DFT results

[MACE-MPA-0 (machine-learned potential)] Cu4Pt in Immm, +2.4% isotropic strain within the (001) plane: volume = 13.2 Å³/atom
[PET-OMat-S (machine-learned potential)] Ti2CoCu in P4/mmm, +1% biaxial strain in the (100) plane: volume = 13.9 Å³/atom
[GGA-PBE] CdS2Se2Zn3 in P3m1: volume = 23.2 Å³/atom
[MACE-MPA-0+D3(BJ) (machine-learned potential)] Al2LuO6Y in Imm2: volume = 10.0 Å³/atom
[GGA-PBEsol] PbZnSeTe in P3m1: volume = 32.9 Å³/atom
[PET-OMat-S (machine-learned potential)] Co7Rh3 in P3m1, -2% isotropic strain within the (0001) plane: volume = 11.6 Å³/atom
[PET-MAD-S 1.6+D3(BJ) (machine-learned potential)] Mg2GeO4 in P-3m1, +1.6% uniaxial strain along [11-20]: volume = 10.9 Å³/atom; vs observed: unstrained Mg2GeO4 (Fd-3m): volume 10.01 Å³/atom (diffraction)
[GGA-PBE] Al3GaO6 in R3: volume = 9.1 Å³/atom